Computed values

[vdW-DF2] YTeBr in P4/nmm: formation energy per atom = -1.63 eV atom⁻¹
[hybrid DFT (HSE06)] Mg2STe in P3m1, +1.5% (0001) biaxial strain (remark: without LO-TO splitting): highest-frequency Γ mode without LO–TO splitting = 343 cm⁻¹
[DFT (PBEsol)] IrAsTe in P213 (remark: doubtful: two programs disagree under PBEsol): formation energy per atom = -0.46 eV atom⁻¹
[hybrid DFT (HSE06)] AgCd2Fe in P4/mmm (remark: doubtful): polycrystalline shear modulus in the Voigt-Reuss-Hill approximation = 35.32 GPa, E_Hill = 91.89 GPa, polycrystalline Poisson's ratio ν (Hill average) = 0.301, longitudinal wave velocity of the polycrystalline aggregate = 3.743 km/s, shear sound speed (polycrystalline) = 1.997 km/s, ΘD (elastic) = 252.4 K
[DFT (r2SCAN)] Mg2Ge2AsP3 in C2: static εr = 11.0
[HISS] InWV2 in P4/mmm (remark: doubtful: a missing or small moment may come from starting with too little spin, or none): N(E) within ~0.2 eV of EF = 0.564 states/eV per atom, mean Fermi speed = 3.558 10⁵ m/s
[revM11] zinc-blende cadmium telluride: calculated band gap Eg = 5.43 eV [expt.: band gap = 1.43 eV (zincblende, 298 K)]
[DFT (r2SCAN)] MoBaSbO6 in P312: wavenumber of the lowest-lying optical phonon at the Brillouin zone centre (negative if imaginary) = 84.47 cm⁻¹
[WC] AgYSe2 in P-421m: hole effective mass (harmonic mean over directions) = 0.527 m0
[PET-MAD-S 1.6 (machine-learned potential)] Zn3CdSeTeS2 in Amm2: shear sound speed (polycrystalline) = 2.241 km/s, ΘD (elastic) = 259.1 K
[PET-MAD-S 1.6 (machine-learned potential)] SnPb2MgTe4 in P2/m: mean atomic volume = 32.3 Å^3/atom
[rVV10] SeAt in P-1: calculated band gap Eg = 0.59 eV
[r2SCAN+rVV10] Ni2Te in P63/mmc: mean atomic volume = 15.3 Å^3/atom
[hybrid DFT (HSE06)] SrAgCuGe2 in I-4m2: wavenumber of the lowest-lying optical phonon at the Brillouin zone centre (negative if imaginary) = 61.53 cm⁻¹
[DFT (r2SCAN)] TaScCa2O6 in I4/m (remark: without LO-TO splitting): highest-frequency Γ mode without LO–TO splitting = 858 cm⁻¹
[r2SCAN+D3(BJ)] Re2MoS5Te in Cm: mean bond length at the Mo site for 6-fold coordination = 2.453 angstrom, mean bond length at the Re site for 6-fold coordination = 2.448 angstrom
[DFT (PBEsol)] AlMnO3 in R-3 (remark: not the ground state; without LO-TO splitting): highest-frequency Γ mode without LO–TO splitting = 658 cm⁻¹
[evGW@r2SCAN] LaLiSe2 in P-3m1: calculated direct gap Eg,dir = 3.619 eV
[DFT (r2SCAN)] InZnBa4 in P4/mmm: formation energy per atom = -0.28 eV atom⁻¹
[Tersoff (force field)] zincite (zinc(II) oxide), uniaxial strain ∥ [11-20]: -1%: energy relative to the unstrained structure = 0.606 meV/atom, σ (uniaxial, tension positive) = -1.741 GPa
[DFT (PBEsol)] GaZnHf2 in Fm-3m (remark: doubtful: the cell is unstable against strain in DFT): elastic tensor component C11 = 97.26 GPa, elastic tensor component C12 = 138.3 GPa, elastic tensor component C44 = 62.68 GPa
[hybrid DFT (HSE06)] Ta2ZrTiGe2 in I4mm: calculated band gap Eg = 0.00 eV
[rev-vdW-DF2] theta-aluminum oxide: mean atomic volume = 9.5 Å^3/atom [expt.: volume = 9.37 Å³/atom (diffraction)]
[LDA (VWN)] Mg5Y in P6/mmm: N(E) within ~0.2 eV of EF = 0.598 states/eV per atom